DFT results

Calculations on Al5Co2 (P63/mmc) with revTPSS yield a V/N of 13.4 Å3/atom. In the lab, it shows a volume of 13.67 Å³/atom (diffraction).

Calculations on vacancy-ordered double perovskite cesium tellurium iodide with vdW-DF3-opt2 yield a V/N of 43.6 Å3/atom.

With revPBE+D3, we obtain for zinc aluminate spinel a V/N of 9.5 Å3/atom. In the lab, it shows a volume of 9.46 Å³/atom (diffraction).

With PBEsol, at 300 K with vibrations, on the crystal relaxed again in that, we obtain for MAX-phase GaTi2N a V/N of 12.8 Å3/atom.

Calculations on YCd4O10B3 (Cm) with r2SCAN+D4 yield a V/N of 11.8 Å3/atom. In the lab, it shows a volume of 11.94 Å³/atom (293 K, diffraction).

Calculations on B3 beryllium sulfide with DFT-PBEsol yield a V/N of 14.2 Å3/atom.

Calculations on GdPt (Pnma) with DFT-HSE06 yield a V/N of 22.8 Å3/atom. As measured, it has a volume of 22.25 Å³/atom (diffraction).

Calculations on AuHf (P4/nmm) with revPBE yield a V/N of 20.0 Å3/atom.

Calculations on C14 Mn2Hf with PBE0 yield a V/N of 18.2 Å3/atom. Experiment gives Mn2Hf (P63/mmc) a volume of 14.79 Å³/atom (diffraction).

With PBE+D3, we obtain for CdCl2-type NiI2 (R-3m) a V/N of 27.6 Å3/atom.

With revTPSS, we obtain for BaPd(IO3)4 (P1) a V/N of 16.9 Å3/atom. When it is measured, the volume is 16.60 Å³/atom (293 K, diffraction).

Calculations on Mn2CaO4 marokite with AM05 yield a V/N of 10.7 Å3/atom. As measured, it has a volume of 10.64 Å³/atom (2 K, diffraction).

Calculations on rutile NiF2 (P42/mnm) with MS2 yield a V/N of 11.1 Å3/atom. Measurements on it find a volume of 11.12 Å³/atom (diffraction).

With r2SCANh, we obtain for orthopyroxene manganese metagermanate a V/N of 12.2 Å3/atom. Experiment gives MnGeO3 (Pbca) a volume of 12.07 Å³/atom (diffraction).

With BLYP, we obtain for lithium tungstate (R-3) a V/N of 14.4 Å3/atom. As measured, Li2WO4 (R-3) has a volume of 13.61 Å³/atom (diffraction).

Calculations on CsGdZnTe3 (Cmcm) with r2SCAN+D3 yield a V/N of 36.1 Å3/atom. Experimentally, it has a volume of 35.98 Å³/atom (153 K, diffraction).

Calculations on CsInCl3 (I4/m) with AM05 (remark: it relaxed far from the starting structure) yield a V/N of 33.6 Å3/atom.

Calculations on CdMoTeO6 (P-421m) with revPBE (remark: it relaxed far from the starting structure) yield a V/N of 17.6 Å3/atom. In the lab, it shows a volume of 14.07 Å³/atom (293 K, diffraction).

With rev-vdW-DF2, we obtain for Mg2Cu (Fddd) a V/N of 17.9 Å3/atom. In experiments on it, the volume is 18.22 Å³/atom (diffraction).

Calculations on VMgLiO4 (Cmcm) with HSE06+D3 yield a V/N of 10.3 Å3/atom. Experimentally, VMgLiO4 (Cmcm) has a volume of 10.80 Å³/atom (293 K, diffraction).

Calculations on Sc5Ge3 (P63/mcm) with r2SCAN0 yield a V/N of 20.0 Å3/atom.

Calculations on α-potassium lutetium tungstate with LAK yield a V/N of 13.1 Å3/atom. Experiment gives KLuW2O8 (C2/c) a volume of 12.85 Å³/atom (293 K, diffraction).

Calculations on wurtzite-derived zinc silicon nitride with BEEF-vdW yield a V/N of 10.6 Å3/atom.

With vdW-DF2, we obtain for Mn2Ti Laves phase a V/N of 13.3 Å3/atom. As measured, it has a volume of 13.27 Å³/atom (diffraction).

With optB86b-vdW, we obtain for galaxite (manganese aluminate) a V/N of 9.9 Å3/atom.

With vdW-DF-cx, we obtain for monoclinic tungsten trioxide (P21/c) a V/N of 13.1 Å3/atom. When it is measured, the volume is 13.24 Å³/atom (diffraction).

Calculations on gray arsenic (R-3m) with vdW-DF3-opt2 yield a V/N of 22.0 Å3/atom. Measurements on As (R-3m) find a volume of 21.53 Å³/atom (diffraction).

With revTPSS, we obtain for claudetite (As2O3) (P21/c) a V/N of 16.7 Å3/atom. As measured, it has a volume of 16.56 Å³/atom (diffraction).

With r2SCANh, we obtain for Ce3Al (P63/mmc) a V/N of 29.8 Å3/atom. Experiment gives Ce3Al (P63/mmc) a volume of 29.27 Å³/atom (diffraction).

Calculations on B2 ScIr (Pm-3m) with DFT-HSE06 yield a V/N of 16.5 Å3/atom. Measurements on it find a volume of 16.48 Å³/atom (diffraction).

With DFT-r2SCAN, we obtain for ReB4 (P63/mmc) a V/N of 8.0 Å3/atom.

Calculations on Pb2V2O11Se2 (P-1) with PBE+D3 yield a V/N of 14.2 Å3/atom. Experiment gives it a volume of 14.04 Å³/atom (293 K, diffraction).